Simulation summary

monoclinic NaNi(SO4)F in C2/c, No. 15 by r²SCAN+U -> atomic volume 11 Å³/atom
monoclinic Ta2TeSe2 in P21/m, No. 11 by r²SCAN+rVV10 -> atomic volume 22 Å³/atom
CaFeTeO6 in C2 by r²SCAN -> atomic volume 13 Å³/atom
monoclinic Sc3AsTe2 in C2/m, No. 12 by r²SCAN -> atomic volume 24 Å³/atom
orthorhombic Na2Li2B2O5 in Cmcm, No. 63 by r²SCAN -> atomic volume 10 Å³/atom; vs experiment: volume = 10.07 Å³/atom (296 K, diffraction)
Ca3Pt7B2 in R-3m by r²SCAN -> atomic volume 16 Å³/atom
triclinic RbSb2Se4 in P-1, No. 2 by r²SCAN -> atomic volume 32 Å³/atom
Hf4TiC5 in I4/m by r²SCAN -> atomic volume 12 Å³/atom
K4MgF6 in R-3c by r²SCAN+rVV10 -> atomic volume 16 Å³/atom
Sc2Ni in Fd-3m by r²SCAN+rVV10 -> atomic volume 18 Å³/atom
orthorhombic KCuSe2 in Pnma, No. 62 by rev-vdW-DF2 -> atomic volume 24 Å³/atom
Y2GeSe in R-3m by r²SCAN -> atomic volume 25 Å³/atom
tetragonal Tl2Ba3O6 in I4/mmm, No. 139 by r²SCAN -> atomic volume 18 Å³/atom
tetragonal Pr4SnTe3 in I4/mmm, No. 139 by r²SCAN -> atomic volume 33 Å³/atom
orthorhombic Hf3AsN in Cmcm, No. 63 by r²SCAN -> atomic volume 16 Å³/atom
Sr3Ga3TaSi2O14 in P321 by r²SCANh -> atomic volume 13 Å³/atom; vs experiment: volume = 13.15 Å³/atom (diffraction)
NbI4 in Cmc21 by r²SCAN+rVV10 -> atomic volume 36 Å³/atom
monoclinic Ba2NdAlO5 in P21, No. 4 by r²SCAN -> atomic volume 17 Å³/atom
hexagonal Ca5Al5Sb in P-6m2, No. 187 by r²SCAN -> atomic volume 25 Å³/atom
cubic Ba2FeUO6 in Fm-3m, No. 225 by r²SCAN+U -> atomic volume 15 Å³/atom; vs experiment: volume = 14.61 Å³/atom (diffraction)
Ru2Si3 in Pbcn by r²SCAN -> atomic volume 14 Å³/atom; vs experiment: volume = 13.45 Å³/atom (diffraction)
tetragonal AgZnInSe3 in I-42d, No. 122 by HSE06 -> atomic volume 26 Å³/atom
SbSe2 in C2/m by r²SCAN+rVV10 -> atomic volume 27 Å³/atom
tetragonal SrCuSF in P4/nmm, No. 129 by r²SCAN+rVV10 -> atomic volume 16 Å³/atom; vs experiment: volume = 16.94 Å³/atom (diffraction)